Calculated properties

1. Ba$_{2}$LaTaO$_{6}$ (R$\bar{3}$), P$_{\mathrm{O}}$ center, substitution level 1/18: rMS-RPBEl calculated widest gap near the Fermi level 1.011 eV, calculated gap between filled and empty levels 0.201 eV
2. zinc-blende indium nitride, Pt$_{\mathrm{In}}$ center, substitution level 1/27: HSE06 (remark: doubtful) calculated widest gap near the Fermi level 0.548 eV, calculated gap between filled and empty levels 0.548 eV, net spin moment of the cell 1 μB, largest spin moment on one atom 0.437 μB; vs experimental value: undoped InN (zincblende, F-43m): band gap = 0.61 eV (direct)
3. ordered Hf$_{0.5}$Zr$_{0.5}$GeO$_{4}$ (Pm), neutral V$_{\mathrm{O}}$ center (site 1 of 8), 24 atoms per supercell: HSE06 calculated widest gap near the Fermi level 2.792 eV, calculated gap between filled and empty levels 2.792 eV
4. monoclinic LaTaO4 (P21/c), Ba substituting for La, 1 in 4: r2SCAN+rVV10 calculated widest gap near the Fermi level 2.781 eV, calculated gap between filled and empty levels 1.013 eV
5. In7P4As3 (R3m), Ga substituting for In (site 1 of 7), 1 in 21: EV93 calculated widest gap near the Fermi level 0.696 eV, calculated gap between filled and empty levels 0.696 eV
6. InGa$_{5}$S$_{6}$ (P3m1), Sn$_{\mathrm{In}}$ center, substitution level 1/4: r2SCAN+rVV10 (remark: doubtful) calculated widest gap near the Fermi level 1.093 eV
7. AgNCO (P21/m), Te substituting for Ag, 1 in 8: DSH calculated widest gap near the Fermi level 2.322 eV, calculated gap between filled and empty levels 2.206 eV, net spin moment of the cell 1 μB, largest spin moment on one atom 0.327 μB
8. ScAuOSe (P21), neutral Se-on-Au antisite (2-fold site), 32-atom cell: MS-B86bl calculated widest gap near the Fermi level 1.053 eV, calculated gap between filled and empty levels 0.000 eV
9. pyrochlore-type indium disilicate: r2SCAN+D3(BJ) calculated widest gap near the Fermi level 2.729 eV, calculated gap between filled and empty levels 2.729 eV
10. Rb$_{2}$LiAlF$_{6}$ (P$\bar{3}$m1), Si$_{\mathrm{Al}}$ center, substitution level 1/6: sX-LDA calculated widest gap near the Fermi level 8.924 eV, net spin moment of the cell 1 μB, largest spin moment on one atom 0.016 μB
11. Ti$_{3}$Ni$_{4}$Si$_{4}$ (C2/m), Hf$_{\mathrm{Ti}}$ center (6-fold site), substitution level 1/9: PBE0 (remark: doubtful) calculated widest gap near the Fermi level 0.467 eV, calculated gap between filled and empty levels 0.467 eV
12. Rb$_{2}$AsP$_{2}$ (Fmmm), neutral V$_{\mathrm{P}}$ center, 30 atoms per supercell: MS1 (remark: doubtful) calculated widest gap near the Fermi level 0.403 eV
13. TiRuZn (I4mm), neutral V$_{\mathrm{Ru}}$ center, 27 atoms per supercell: HSE06 calculated widest gap near the Fermi level 0.328 eV, calculated gap between filled and empty levels 0.328 eV
14. WMoSTe3 (P3m1): PBE0 calculated widest gap near the Fermi level 1.071 eV, calculated gap between filled and empty levels 1.071 eV
15. ordered Cd$_{0.625}$Hg$_{0.375}$Se$_{0.75}$Te$_{0.25}$ (P1): HSE06 calculated widest gap near the Fermi level 0.661 eV, calculated gap between filled and empty levels 0.661 eV
16. WO$_{3}$ (tungsten trioxide) (P6$_{3}$cm), Se$_{\mathrm{O}}$ center (next to 1 W), substitution level 1/18: HSE12 calculated widest gap near the Fermi level 1.786 eV, calculated gap between filled and empty levels 1.786 eV; vs experimental value: undoped WO3 (phase not stated): band gap = 2.8 eV (orthorhombic)
17. ordered In$_{0.25}$Al$_{0.75}$N (Pm), neutral V$_{\mathrm{N}}$ center (site 6 of 8), 32 atoms per supercell: HSE06 (remark: doubtful) calculated widest gap near the Fermi level 2.841 eV, net spin moment of the cell 0.500 μB, largest spin moment on one atom 0.037 μB
18. ordered Cd$_{0.5}$Zn$_{0.5}$S$_{0.5}$Se$_{0.5}$ (P3m1), Cl$_{\mathrm{S}}$ center (next to 4 Cd), doped with 6.25% chlorine: HSE06 calculated widest gap near the Fermi level 1.492 eV, calculated gap between filled and empty levels 0.000 eV; vs experimental value: Cd0.5Zn0.5S0.5Se0.5 (wurtzite, P63mc): band gap = 2.45 eV (film, 300 K, optical transmission)
19. CsAgTeS3 (P21/c), Mg substituting for Ag, 1 in 4: PBEsol (remark: doubtful) calculated widest gap near the Fermi level 0.869 eV; vs experimental value: undoped CsAgTeS3 (β-KAgTeS3 type): band gap = 2.4 eV
20. Zn$_{2}$Ti$_{3}$O$_{8}$ (C2/m): B3PW91 calculated widest gap near the Fermi level 4.195 eV, calculated gap between filled and empty levels 4.195 eV
21. LiYW$_{2}$O$_{8}$ (lithium yttrium tungstate) (P2/c): HSE06 calculated widest gap near the Fermi level 5.118 eV, calculated gap between filled and empty levels 5.118 eV
22. Cd2Zn4SeTe5 (P3m1): HSE06 calculated widest gap near the Fermi level 1.270 eV, calculated gap between filled and empty levels 1.270 eV
23. Al3PAsSb (P1): PBEsol calculated widest gap near the Fermi level 0.597 eV, calculated gap between filled and empty levels 0.597 eV
24. ScTl$_{2}$BiS$_{4}$ (P2/m), P$_{\mathrm{S}}$ center (6-fold site), substitution level 1/16: rev-vdW-DF2 calculated widest gap near the Fermi level 0.515 eV, calculated gap between filled and empty levels 0.000 eV